## Pt2Cu2InAl in P-6m2
PET-OMat-S (machine-learned potential) results
remark: without LO-TO splitting
highest phonon wavenumber at q = 0 (without LO–TO splitting): 271 cm-1

## LiAlHf2O6 in Pmm2
DFT-r2SCAN results
average volume per atom: 13 Å³ per atom

## InFeTiO4 in Imma
DFT-r2SCAN results
maximum local spin moment: 3.660 μ_B

## GePb5 in I-4m2, at 1 GPa
DFT-PBEsol results
a-axis length: 4.666 Å
unit-cell parameter c: 20.27 Å
calculated density: 8.343 g/cc
average nearest-neighbor distance ⟨d_NN⟩: 2.851 Å
average of the 4 shortest interatomic distances from the Pb site: 2.907 Å

## VMoC2 in R-3m
DFT-PBE results
electronic density of states near the Fermi level (within about 0.2 eV): 0.558 states/eV per atom
average Fermi velocity: 5.133 10⁵ m/s

## SbVO4 in I-4m2
DFT-PBEsol results
remark: not the ground state
calculated density: 5.273 g/cc
average nearest-neighbor distance ⟨d_NN⟩: 1.994 Å
a-axis length: 3.889 Å
unit-cell parameter c: 9.858 Å
average of the 6 shortest interatomic distances from the V site: 1.993 Å
lab value: SbVO4 (P42/mnm): density 5980 kg/m³, or 5.98 g/cm³

## InGa2Sb3 in Imm2, +1% biaxial strain in the (001) plane
PET-MAD-S 1.6 (machine-learned potential) results
average volume per atom: 31 Å³ per atom

## Na3PS2Se2 in Cc, Cc order
DFT-PBEsol results
remark: doubtful: the cells may differ in a second way, such as a distortion that only some of them made, so their differences needn't come from the stated change
harmonic mean of the directional hole effective masses: 0.803 m0
energy relative to the Fmm2 ordering: 2.841 meV per atom

## Na2In2GeS6 in Cc, +1.6% uniaxial strain along [001]
DFT-PBEsol results
average volume per atom: 25 Å³ per atom
lab value: unstrained Na2In2GeS6 (Cc): volume 25.07 Å³/atom (293 K, diffraction)

## InYAl2N4 in P-42m
GLLB-SC results
theoretical band-gap energy: 2.6 eV

## inverse perovskite LiSrH3 in Pm-3m
DFT-PBEsol results
calculated density: 3.033 g/cc
average nearest-neighbor distance ⟨d_NN⟩: 2.039 Å
a-axis length: 3.766 Å
average of the 12 shortest interatomic distances from the Sr site: 2.663 Å
lab value: density 2.877 g/cm³ (perovskite, X-ray powder diffraction), a = 3.836 Å (293 K, X-ray powder diffraction)

## In2Ga3Al3N8 in Pm
SCAN results
theoretical direct gap E_g,dir: 1.484 eV